Benchmark for cubic BAs

### Young's modulus
| source | value | notes |
|---|---|---|
| SCAN | 313 GPa | calculated |
| DFT (PBE) | 285 GPa | calculated |
| DFT-LDA | 308.9 GPa | calculated |
| r²SCAN+U+rVV10 | 313 GPa | calculated |
| r²SCAN0 | 331 GPa | calculated |
| r2SCAN meta-GGA | 310 GPa | calculated |
| PBE0 | 319 GPa | calculated |
| vdW-DF3-opt2 | 289 GPa | calculated |
| LAK | 312 GPa | calculated |
| vdW-DF2 | 254 GPa | calculated |
| HSE06 hybrid DFT | 317 GPa | calculated |
| r²SCAN+rVV10 | 313 GPa | calculated |
| DFT (PBEsol) | 294.7 GPa | calculated |
| HSE06+D3 | 332 GPa | calculated |
| expt. | 388 GPa | cubic, single crystal |

### Debye temperature
| source | value | notes |
|---|---|---|
| AM05 | 679.3 K | calculated |
| DFT-LDA | 690.5 K | calculated |
| MACE-MPA-0 (machine-learned potential) | 543 K | calculated |
| DFT (PBE) | 672 K | calculated |
| GFN1-xTB (tight binding) | 677.2 K | calculated |
| PET-OMat-S (machine-learned potential) | 656.3 K | calculated |
| r2SCAN meta-GGA | 700.5 K | calculated |
| r²SCAN+D3(BJ) | 705.8 K | calculated |
| PET-MAD-S 1.6 (machine-learned potential) | 655.4 K | calculated |
| LAK | 709 K | calculated |
| PBE+D3 | 676.2 K | calculated |
| r²SCAN+rVV10, from the elastic constants | 699 K | calculated |
| DFT (PBEsol) | 677.9 K | calculated |
| rev-vdW-DF2 | 668.9 K | calculated |
| expt. | 668 K | single crystal, calorimetric, low-temperature heat capacity |
| expt. | 800 K | zincblende |

### Grüneisen parameter at 300 K
| source | value | notes |
|---|---|---|
| DFT (PBEsol) | 0.805 | calculated |
| DFT (PBE) | 0.836 | calculated |
| r2SCAN meta-GGA | 0.843 | calculated |
| DFT-LDA | 0.798 | calculated |
| PET-OMAD-S (machine-learned potential) | 0.749 | calculated |
| expt. | 0.82 | cubic |
| expt. | 0.84 | 300 K, from expansion and specific heat |

### Band gap
| source | value | notes |
|---|---|---|
| PBE0 | 2.57 eV | calculated |
| GW (G₀W₀@HSE06) | 2.09 eV | calculated |
| DFT (PBEsol) | 1.08 eV | calculated |
| DD-RSH-CAM | 1.85 eV | calculated |
| GW (G₀W₀@r²SCAN) | 2.07 eV | calculated |
| DFT (PBE) | 1.21 eV | calculated |
| evGW0 | 2.09 eV | calculated |
| GW (G₀W₀@PBE) | 1.78 eV | calculated |
| GW (G₀W₀@LDA) | 1.86 eV | calculated |
| mBJ | 1.75 eV | calculated |
| PBE0, on the r²SCAN structure | 2.50 eV | calculated |
| HSE06 hybrid DFT | 1.85 eV | calculated |
| G₀W₀@r²SCAN, plus r²SCAN's shift by spin-orbit coupling, on the r²SCAN structure | 2.00 eV | calculated |
| DFT-LDA | 1.12 eV | calculated |
| expt. | 1.81 eV | cubic |
| expt. | 1.8 eV | approximate value |
| expt. | 1.82 eV | cubic (zinc blende), single crystal, 300 K, UV-visible absorption |
| expt. | 1.83 eV | zincblende, single crystal, UV-Vis transmission |

### Shear modulus
| source | value | notes |
|---|---|---|
| HSE06 hybrid DFT | 139 GPa | calculated |
| DFT-LDA | 134 GPa | calculated |
| B3LYP | 134 GPa | calculated |
| PET-OMat-S (machine-learned potential) | 119.2 GPa | calculated |
| r2SCAN meta-GGA | 137 GPa | calculated |
| PBE0 | 140 GPa | calculated |
| r²SCANh | 141 GPa | calculated |
| DFT (PBE) | 125 GPa | calculated |
| r²SCAN+D3 | 140 GPa | calculated |
| vdW-DF3-opt2 | 126 GPa | calculated |
| RPBE | 123 GPa | calculated |
| revPBE+D3 | 134 GPa | calculated |
| revTPSS | 129 GPa | calculated |
| DFT (PBEsol) | 128 GPa | calculated |
| expt. | 128 GPa | zincblende, single crystal, averaged |

### Highest zone-center phonon (calculated without LO-TO splitting)
| source | value | notes |
|---|---|---|
| BLYP | 653 cm⁻¹ | calculated |
| AM05 | 693.9 cm⁻¹ | calculated |
| DFT (PBE) | 678.8 cm⁻¹ | calculated |
| DFT-LDA | 701.7 cm⁻¹ | calculated |
| r2SCAN meta-GGA | 697 cm⁻¹ | calculated |
| PET-OMat-S (machine-learned potential) | 686 cm⁻¹ | calculated |
| rev-vdW-DF2 | 680 cm⁻¹ | calculated |
| revPBE | 672 cm⁻¹ | calculated |
| SCAN | 702 cm⁻¹ | calculated |
| PBE0 | 721 cm⁻¹ | calculated |
| DFT (PBEsol) | 691.4 cm⁻¹ | calculated |
| BEEF-vdW | 676 cm⁻¹ | calculated |
| HSE06 hybrid DFT | 718 cm⁻¹ | calculated |
| r²SCAN-L | 680 cm⁻¹ | calculated |
| expt. | 698 cm⁻¹ | zinc blende, single crystal, 294 K, Raman spectroscopy |
| expt. | 697.7 cm⁻¹ | zinc blende, single crystal, Raman spectroscopy |

### Lattice constant a
| source | value | notes |
|---|---|---|
| r2SCAN meta-GGA | 4.786 Å | calculated |
| PBE0 | 4.771 Å | calculated |
| optB86b-vdW | 4.794 Å | calculated |
| vdW-DF2 | 4.905 Å | calculated |
| DFT (PBE) | 4.816 Å | calculated |
| rev-vdW-DF2 | 4.795 Å | calculated |
| revPBE+D3 | 4.743 Å | calculated |
| revPBE | 4.833 Å | calculated |
| DFT (PBEsol) | 4.778 Å | calculated |
| RPBE | 4.841 Å | calculated |
| HSE06 hybrid DFT | 4.771 Å | calculated |
| SCAN | 4.775 Å | calculated |
| DFT-LDA | 4.732 Å | calculated |
| B3LYP | 4.822 Å | calculated |
| expt. | 4.77 Å | zincblende |

### C44
| source | value | notes |
|---|---|---|
| r2SCAN meta-GGA | 157.3 GPa | calculated |
| r²SCAN+D4 | 160 GPa | calculated |
| SCAN | 159 GPa | calculated |
| revTPSS | 149 GPa | calculated |
| revPBE | 142 GPa | calculated |
| rVV10 | 142 GPa | calculated |
| r²SCANh | 162 GPa | calculated |
| PET-OMAD-S (machine-learned potential) | 129.1 GPa | calculated |
| DFT (PBEsol) | 148.8 GPa | calculated |
| PBE0 | 162 GPa | calculated |
| DFT-LDA | 156 GPa | calculated |
| AM05 | 149.6 GPa | calculated |
| DFT (PBE) | 144.2 GPa | calculated |
| r²SCAN+rVV10 | 159 GPa | calculated |
| expt. | 173 GPa | single crystal, 295 K, picosecond interferometry |
| expt. | 149 GPa | cubic, single crystal, 298 K |

### Density
| source | value | notes |
|---|---|---|
| rev-vdW-DF2 | 5.13 g/cm³ | calculated |
| r²SCAN+rVV10 | 5.23 g/cm³ | calculated |
| r²SCAN+U+rVV10 | 5.23 g/cm³ | calculated |
| HSEsol | 5.32 g/cm³ | calculated |
| DFT (PBEsol) | 5.222 g/cm³ | calculated |
| DFT-LDA | 5.32 g/cm³ | calculated |
| HSE06 hybrid DFT | 5.24 g/cm³ | calculated |
| r2SCAN meta-GGA | 5.2 g/cm³ | calculated |
| HSE06+D3 | 5.4 g/cm³ | calculated |
| DFT (PBE) | 5.096 g/cm³ | calculated |
| r²SCANh | 5.24 g/cm³ | calculated |
| B3LYP | 5.08 g/cm³ | calculated |
| expt. | 5.22 g/cm³ | zincblende, 300 K |

### Lattice thermal conductivity at 300 K
| source | value | notes |
|---|---|---|
| Slack's formula on r²SCAN+rVV10's elastic constants | 216.1 W/(m K) | calculated |
| Boltzmann equation in PET-MAD, on a structure that the potential relaxed and DFT didn't, by the Boltzmann equation in a learned potential | 1215 W/(m K) | calculated |
| PET-OMat-S+D3(BJ) (machine-learned potential) | 1073 W/(m K) | calculated |
| Boltzmann equation in r²SCAN | 1408 W/(m K) | calculated |
| Boltzmann equation in r²SCAN+rVV10 | 1426 W/(m K) | calculated |
| r2SCAN meta-GGA | 1416 W/(m K) | calculated |
| PET-MAD-S 1.6 (machine-learned potential) | 1202 W/(m K) | calculated |
| Boltzmann equation in the hybrid HSE06 | 1572 W/(m K) | calculated |
| PET-OMAD-S+D3(BJ) (machine-learned potential) | 638.8 W/(m K) | calculated |
| PET-OMat-S (machine-learned potential) | 1023 W/(m K) | calculated |
| Boltzmann equation in the hybrid HSE06, by the Boltzmann equation in HSE06 | 1572 W/(m K) | calculated |
| DFT (PBEsol) | 1216 W/(m K) | calculated |
| PET-OMAD-S (machine-learned potential) | 726.5 W/(m K) | calculated |
| Boltzmann equation in PBEsol | 1246 W/(m K) | calculated |
| expt. | 1200 W/(m K) | thermal conductivity, zincblende, single crystal, two-step CVT growth |
| expt. | 1300 W/(m K) | thermal conductivity, zincblende, single crystal, 298 K, nearly defect-free |
| expt. | 1320 W/(m K) | thermal conductivity, 295 K |
| expt. | 1160 W/(m K) | thermal conductivity, zincblende, single crystal, 298 K, natural boron, highest of many spots, time-domain thermoreflectance |